Calculated properties

[LDA] Fe2NiCu (space group Cm): formation energy from the elements = 0.10 eV atom⁻¹
[PBEsol] c-HfO₂: lowest q = 0 optical phonon frequency ν_opt (minus sign if imaginary) = 248.2 cm^-1, ⟨ε∞⟩ = 5.314; vs experiment: HfO2 (phase not stated): electronic permittivity 4 (from refractive index squared)
[PET-OMat-S (machine-learned potential)] cubic perovskite BaMoO3 (space group Pm-3m): compression modulus = 150 GPa
[vdW-DF2] W2Mo2S7Se (space group Pm): hole effective mass mh* harmonically averaged over directions = 0.777 m0
[PET-OMat-S (machine-learned potential)] Hg₂MgHfSe₄ (space group #164): C11 = 12.70 GPa, C12 = 53.04 GPa, C13 = 10.65 GPa, C33 = 38.83 GPa, C44 = 0.75 GPa
[AM05] HfSiO₄ (space group #115), under 20 GPa: volume = 9.0 A^3/atom; vs experiment: HfSiO4 (I41/amd) at ambient pressure: volume 10.73 Å³/atom (diffraction)
[PBE+D3(BJ)] ordered AlTe₀.₅Se₀.₅ (space group #160): volume = 27.4 A^3/atom
[PBE] ordered In₀.₂₅Ga₀.₇₅As₀.₅Sb₀.₅ (space group #6), -1% (001) biaxial strain: elastic strain energy = 1.938 meV atom⁻¹, mean in-plane stress σ∥ (positive = tensile) = -1.036 GPa